Calculated properties

PBEsol+DMFT predicts that tetragonal BaMn₂Sb₂O in P4/mmm, tetragonal (using the BaMn₂As₂O cell parameters) has a largest lasting moment of a d shell in the paramagnet of 3.418 μB and a largest instantaneous moment of a d shell of 3.611 μB.
When unstrained CdSe (P63mc) is measured, the volume is 28.05 Å³/atom (diffraction). PET-OMat-S (machine-learned potential) gives sphalerite-type CdSe (-1% (110) biaxial strain) a volume of 29.6 Å³ per atom.